Computed values

Compound; Symmetry; Theory; Bulk modulus B_0 [GPa]; experiment
Sr16IrV7O32; P4/mmm; r2SCAN+U; 141; -
ordered Ge0.875Si0.125; P-43m; r2SCAN meta-GGA; 75; -
LiYbBi; Pnma; r2SCAN+rVV10; 38; -
CaGa2Sb2O7; R32; r2SCAN meta-GGA; 61; -
SrAu2GeSe4; I222; r2SCAN+rVV10; 33; -
LiTbSe2; R-3m; r2SCAN meta-GGA; 44; -
Sr3NiZn2; Pnma; r2SCAN+rVV10; 27; -
Cu8MgMn7O16; P-1; r2SCAN+U; 132; -
InZr2Te4; P2/m; r2SCAN+rVV10; 29; -
Fe3Co4; I4/mmm; r2SCAN meta-GGA; 197; -
HfZr2Bi3; Cmcm; r2SCAN meta-GGA; 91; -
zinc blende CaTe; -; r2SCAN+rVV10; 28; CaTe (Fm-3m): bulk modulus 42 GPa (powder)